C2H5IN6PbS (P21/c): theory against experiment

Volume
- calculated, r²SCAN+rVV10: 13.55 Å³/atom
- expt.: 13.80 Å³/atom (293 K, diffraction)